Computed values

compound & space group & case & method & remark & result & measured \\
\hline
orthorhombic Ge$_3$Ru$_2$Sc$_3$ & Cmcm & - & PBEsol & - & density ρ 6.66 g/cm³; DOS(E$_F$) 0.42 per eV per atom & - \\
Sc2ZrIn & P4/mmm & compare: mixture & RPBE against the same mixture & - & energy above the competing-phase mixture (RPBE) 44 meV per atom & - \\
hexagonal BeSiZr & P6$_3$/mmc & - & isotropic Eliashberg theory in r2SCAN & - & T$_c$ (iso. Eliashberg, r2SCAN) 0.0 K & - \\
orthorhombic CFLaN$_2$ & Cmcm & - & PBEsol, fully quasi-harmonic & - & average linear CTE at 300 K from full quasi-harmonic PBEsol calculations 17.2 10⁻⁶/K & - \\
tetragonal O$_2$SSeTh$_2$ & P4/nmm & - & r2SCAN & - & formation energy per atom -3.29 eV/atom & - \\
cubic Rh$_2$ScSn & Fm$\bar{3}$m & - & PBE & - & cell volume per atom 16.8 Å^3/atom & - \\
C14 Os$_2$Y & - & - & r2SCAN & - & formation energy per atom -0.33 eV/atom & formation enthalpy = -74.4 kJ/mol (powder, direct synthesis calorimetry at 1473 K) \\
Ti3Nb3HgIn & Pmm2 & - & derived from ABINIT (r2SCAN) and from Eliashberg theory (on PBEsol's linear response) & - & μ₀H_c(0 K) 22 mT & - \\
SmAsO4 & I41/a & - & PBEsol, Reuss's bound at 300 K & - & PBEsol-calculated K$_{Reuss}$ at 300 K 145 GPa & - \\
monoclinic ClF$_2$GeK & P2$_1$/m & - & PBE & - & density ρ 2.53 g/cm³; signed distance to the hull of all other phases (positive above) 0 meV per atom; cohesive energy (E$_{coh}$) 3.77 eV/atom & - \\
CuAcO3 & Pm-3m & - & r2SCAN & - & site magnetic moment (max.) 0.66 μ_B; saturation magnetic polarisation J$_s$ 0.00 T; magnitude of the spin polarization at the Fermi level 0.0 %; E(lowest non-FM order) − E(FM) -42.6 meV per magnetic atom & - \\
hexagonal BaK$_3$S$_5$V & P6$_3$mc & - & r2SCAN+rVV10 & - & formation energy per atom -1.35 eV/atom & - \\
cubic AsPd & Fm$\bar{3}$m & - & r2SCAN & - & formation energy per atom -0.11 eV/atom & - \\
rhombohedral Br$_2$Sn$_3$Te$_2$ & R$\bar{3}$m & - & r2SCAN+rVV10 & - & cell volume per atom 32.7 Å^3/atom & - \\
rhombohedral InSe$_2$Zr & R$\bar{3}$m & - & r2SCAN+rVV10 & - & total magnetic moment per atom 0.00 μ_B/atom & - \\
orthorhombic B$_4$Rh$_3$Tc$_4$ & Fmmm & - & r2SCAN & - & cell volume per atom 11.4 Å^3/atom & - \\
MgPd3 & Pm-3m & - & a learned potential, at 300 K with vibrations, on a structure that the potential relaxed and DFT didn't & - & finite-temperature volume V at 300 K (MLIP, vibrations included) 14.99 Å^3/atom & - \\
rhombohedral lanthanum scandate & R3c & - & r2SCAN & - & calculated E$_P$ at the smallest direct gap 0.21 eV & - \\
orthorhombic CaCl$_2$IK & Cmcm & - & r2SCAN+rVV10 & - & density ρ 2.94 g/cm³; cohesive energy (E$_{coh}$) 3.76 eV/atom & - \\
orthorhombic Rb$_2$STe$_2$Ti & Cmc2$_1$ & - & the learned potential PET-MAD, at its own relaxed structure and not DFT's & - & volume after relaxation with a machine learning potential 37.36 Å^3/atom; formation energy ΔE$_f$ with structures relaxed and evaluated by a machine-learned interatomic potential -1.272 eV/atom; ML-potential decomposition energy (negative if stable, all structures relaxed with the same potential) 46 meV per atom & - \\
hexagonal BBeTi & P$\bar{6}$m2 & - & anisotropic Eliashberg theory in PBEsol & - & anisotropic Eliashberg T$_c$ 0.1 K & - \\
NaRu2As2 & I4/mmm & - & r2SCAN+rVV10 & - & cell volume per atom 17.6 Å^3/atom & - \\
α-magnesium pyrophosphate & P2$_1$/c & - & r2SCAN & without LO-TO splitting & maximum zone-center phonon frequency (no LO-TO splitting) 1243 cm^-1 & - \\
tetragonal Ba$_2$Sb & I4/mmm & - & r2SCAN+rVV10 & - & total magnetic moment per atom 0.00 μ_B/atom & - \\